Simulation summary

LiCrTiO4 (Imma), biaxially strained by +2.4% in the (010) plane | DFT (LDA) | largest local spin magnetic moment μ_spin 2.482 Bohr magnetons
ordered Mg0.75Zn0.25O (P3m1), biaxially strained by +3% in the (11-20) plane | DFT-PBEsol | directional harmonic mean hole mass ⟨1/mh*⟩⁻¹ 0.998 m₀ | energy relative to the unstrained structure 11.38 meV per atom | mean in-plane normal stress in the tension-positive convention 5.428 GPa
In3Ga2AlP6 (Cm) | DFT-PBEsol | formation energy per atom -0.30 eV/atom
ZnTe (R3m) | DFT-PBEsol | elastic Debye temperature θD 226.0 K; vs experiment: ZnTe (F-43m): Debye temperature = 225 K (from low-temperature elastic constants, on a single crystal)
Co6ZnGeC2 (P4/mmm), biaxially strained by +1.6% in the (001) plane | DFT-PBEsol (remark: doubtful) | near-Fermi-level density of states (DOS, window half-width ≈ 0.2 eV) 0.616 states/eV per atom
TaMoSe4, sheet, +2% uniaxial strain in its plane, at right angles to a shortest lattice vector | SCAN | computed band gap Eg 0.00 eV
Ni4N (P-43m), biaxially strained by +1% in the (001) plane | DFT-PBEsol | near-Fermi-level density of states (DOS, window half-width ≈ 0.2 eV) 0.890 states/eV per atom | energy relative to the unstrained structure 0.061 meV per atom | mean in-plane normal stress in the tension-positive convention 0.116 GPa
HfNbCN (C2) | DFT-r2SCAN | near-Fermi-level density of states (DOS, window half-width ≈ 0.4 eV) 0.309 states/eV per atom | total energy with respect to the R3m-ordered phase -2.683 meV per atom